Simulation summary

Calculations on a sheet of GdYBr6 with GGA-PBE yield a theoretical band gap Eg of 2.34 eV.

With PBE+D3(BJ), we obtain for NbWS3Se (space group P3m1) (-2.4% biaxial strain in the (0001) plane) a relative change in the (0001) interplanar spacing of 0.559 %.

With CHGNet 0.3.0 (machine-learned potential), we obtain for aluminium nitride (space group Fm3̄m) ((110) plane strained biaxially by -3%) (remark: without LO-TO splitting) a highest-frequency Γ mode without LO–TO splitting of 461 cm^-1. As measured, AlN (F-43m) has a highest zone-centre phonon of 646 cm⁻¹ (film, infrared spectroscopic ellipsometry).

Calculations on Ba2ZrTiO6 (space group P4mm) with GGA-PBEsol (remark: without LO-TO splitting) yield a highest-frequency Γ mode without LO–TO splitting of 747 cm^-1.

Calculations on α-quartz silicon(IV) oxide (space group P3₁21) ((0001) plane strained biaxially by +1.2%) with Tersoff (force field) yield an E_strain of 1.234 meV atom⁻¹ and an average in-plane stress (σxx + σyy)/2 (tensile > 0) of 1.214 GPa.

Calculations on HInO₂ (space group Pmn2₁) with PET-OMat-S (machine-learned potential) yield a volume of 10.4 Å^3/atom. Experimentally, it has a volume of 9.80 Å³/atom (diffraction).

Calculations on BaCaTi₂O₆ (space group P4/mmm) (at 8 GPa) with GGA-PBE (remark: doubtful) yield a hole conductivity effective mass (directional harmonic mean) of 1.194 mₑ.

Calculations on In₃B₅N₈ (space group P3m1) with DFT-LDA yield a theoretical band gap Eg of 0.00 eV.

Calculations on Ga₂AlP₃ (space group Imm2) (+4.5% shear, axes [001] and [100]) with GGA-PBE yield a nearest-neighbor distance averaged over all atoms of 2.363 Å, a distance from aluminum to the closest atom in its first coordination shell of 2.359 Å and a longest Al bond length in the first coordination shell of 2.404 Å.

Calculations on CaCoOS (space group Pmmm) with GGA-PBE yield a magnetic moment per atom of 0.51 μ_B/atom.

With WC, we obtain for PtBi2 (space group P31m) (-2% biaxial strain in the (0001) plane) a density of states within about 0.2 eV of the Fermi energy of 0.353 states/eV per atom.

With GGA-PBE, we obtain for Y₃Co₆Sn₅ (space group Immm) a lattice parameter along the a axis of 4.298 Å, a length of lattice vector b of 9.718 Å and a lattice parameter c of 12.38 Å.

Calculations on ferroelectric sodium nitrite ((100) plane strained biaxially by -1.2%) with DFT-LDA yield a volume of 12.0 Å^3/atom. Experiment gives unstrained NaNO2 (Imm2) a volume of 13.83 Å³/atom (diffraction).

Calculations on YSc5In2N8 (space group R3m) (+1.5% uniaxial strain along [11-20]) with r²SCAN yield a hole conductivity effective mass (directional harmonic mean) of 0.454 mₑ, an E_strain of 2.806 meV atom⁻¹ and a uniaxial stress σ (positive in tension) of 4.934 GPa.

Calculations on Ag₉InSnBi (space group P3m1) with PET-MAD-S 1.6 (machine-learned potential) yield a volume of 19.4 Å^3/atom.

With r²SCAN, we obtain for gray tin (elemental tin) (remark: doubtful: two programs disagree under PBEsol) a Poisson's ratio from the Hill-averaged bulk and shear moduli of 0.253. In the lab, Sn (tetragonal, I41/amd) shows a Poisson's ratio of 0.33 (298 K).

Calculations on ordered In₀.₇₅Ga₀.₂₅Sb (space group P4̄3m) with GGA-PBE yield a volume of 35.1 Å^3/atom.

With bond-order (force field), we obtain for CdZnTe2 (space group P3m1) (at 1.5 GPa) a volume of 29.6 Å^3/atom.

Calculations on BiCoO₂S (space group P4mm) with MACE-MPA-0 (machine-learned potential) yield an isotropic shear modulus μ (Hill approximation) of 26.09 GPa, a Young's modulus E in the Hill approximation of 68.98 GPa, an elastic tensor component C11 of 114.5 GPa, an elastic tensor component C12 of 63.76 GPa, an elastic tensor component C13 of 34.64 GPa and an elastic tensor component C33 of 95.89 GPa.

With PW91, we obtain for InCu3O2 (space group R-3m) (+3.6% biaxial strain in the (0001) plane, other dimensions held) an E_strain of 15.12 meV atom⁻¹ and an average in-plane stress (σxx + σyy)/2 (tensile > 0) of 3.963 GPa.

Calculations on Ag₁₁CuSn₄ (space group Fmm2) ((010) plane strained biaxially by -3%) with r²SCAN yield a volume of 18.1 Å^3/atom.

Calculations on Ge5Se2Te3 (space group R-3m) (at 2 GPa) with PET-OMat-S (machine-learned potential) yield a volume of 24.3 Å^3/atom.

With RPBE, we obtain for Ba₃ZrTi₂O₉ (space group Pmm2) (at 4 GPa) a conduction-band effective mass of 0.77 mₑ.

Calculations on beta-lithium aluminide ((111) plane strained biaxially by +2%) with GGA-PBE (remark: without LO-TO splitting) yield a highest-frequency Γ mode without LO–TO splitting of 385 cm^-1.

Calculations on ordered InTe₀.₅Se₀.₅ (space group R3m) with GW (G0W0 from PBE) yield a theoretical Eg^dir of 0.184 eV.

Calculations on GeNb3C3Sn (space group Pm) with GGA-PBEsol yield a formation energy per atom of 0.39 eV per atom.

Calculations on KLiNb₂O₆ (space group R3) with HSE06@PBE yield a theoretical Eg^dir of 4.491 eV.

Calculations on Co₃NiSi₄ (space group R3) (+2% equibiaxial strain in (112̄0), other strain components zero) with PET-OMAD-S (machine-learned potential) yield an E_strain of 12.97 meV atom⁻¹ and an average in-plane stress (σxx + σyy)/2 (tensile > 0) of 9.251 GPa.

With PBE+U, we obtain for LiVAs₂O₇ (space group P2₁) a magnetic moment per atom of 0.18 μ_B/atom.

With DFT-LDA, we obtain for arsenic anhydride (space group Fdd2) (+2.4% equibiaxial strain in (100), other strain components zero) a conduction-band effective mass of 0.65 mₑ.

With HSE, we obtain for a two-dimensional structure of Mg₂SiSe₆S (ε_biax = -1.5% in plane) (remark: doubtful: the cells may differ in a second way, such as a distortion that only some of them made, so their differences needn't come from the stated change) a theoretical band gap Eg of 1.80 eV.

With r2SCAN+rVV10, we obtain for ordered InP₀.₇₅As₀.₂₅ (space group Amm2) a theoretical Eg^dir of 0.940 eV.